Calculated properties

We ran r²SCAN+rVV10 on TbTlNa2Cl6 (R3) and found that its distance to the next valence band is 0.78 eV.
When Y3Mg3AgAu2 (P-62m) is calculated with DFT-r2SCAN, the nearest neighbours (Mg–Ag) is 2.77 Å, the nearest neighbours (Mg–Au) is 2.95 Å and the nearest neighbours (Y–Au) is 3.06 Å.
We ran DFT-r2SCAN on WAl2Sr3O9 (P-3m1) and found that its volume is 11.4 Å³/atom.
When InPO4 (Cmcm) is measured, the volume is 11.75 Å³/atom (diffraction). We ran DFT-r2SCAN on indium orthophosphate (InPO4) (C222_1) and found that its volume is 13.4 Å³/atom.
We ran r²SCAN+rVV10 on BaSc2Se4 (Cmcm) and found that its nearest neighbours (Sc–Se) is 2.62 Å and its nearest neighbours (Ba–Se) is 3.17 Å.
We ran r²SCAN + SOC on GaTlLi2Se4 (I-4) and found that its valence split off energy is 0.39 eV, its valence spin splitting is 0.00 meV, its conduction spin splitting is 0.00 meV and its conduction spin splitting coefficient α is 0.07 eV Å.
When RhNb6Ta3 (P2_1/m) is calculated with DFT-r2SCAN, the mean Bader charge (Ta) is -0.07 e, the mean Bader charge (Nb) is 0.26 e and the mean Bader charge (Rh) is -1.38 e.
We ran DFT-r2SCAN on AlPtNi4 (C2/m) and found that its site moments (Pt) is 0.12 μB.